DFT results

1. CsRa4B3N6 (space group Im-3m): r²SCAN volume 21.4 Å³/atom
2. LiNiPd2 (space group P4/mmm): GGA-PBEsol volume 12.5 Å³/atom
3. CuSiO (space group C222): r²SCAN volume 13.7 Å³/atom
4. Y2MgO4 (space group Cmc21): r²SCAN volume 12.4 Å³/atom
5. ScAg2Sn (space group P3m1): r²SCAN volume 20.5 Å³/atom
6. Co7Al (space group P-6m2): r²SCAN volume 10.9 Å³/atom
7. strontium dioxide (space group I4/mmm): r²SCAN volume 13.9 Å³/atom [experiment: volume = 13.76 Å³/atom (diffraction)]
8. ScFe3C (space group Pm-3m): r²SCAN volume 12.0 Å³/atom
9. MgNiZrO4 (space group Pnma): r²SCAN+U volume 10.2 Å³/atom
10. low-temperature lithium orthoarsenate: r²SCAN volume 10.4 Å³/atom
11. NiGaSbS4 (space group P2/m): r²SCAN+rVV10 volume 21.7 Å³/atom
12. Y2Cr3Sn5 (space group Amm2): r²SCAN volume 22.8 Å³/atom
13. GaTiN (space group R-3m): r²SCAN volume 14.3 Å³/atom
14. Ag2SnTe3 (space group Immm): r²SCAN+rVV10 volume 26.2 Å³/atom
15. Ta2PbSe (space group P4/nmm): r²SCAN volume 22.8 Å³/atom
16. NiMo2O7 (space group Pbcn): r²SCAN+U+rVV10 volume 11.5 Å³/atom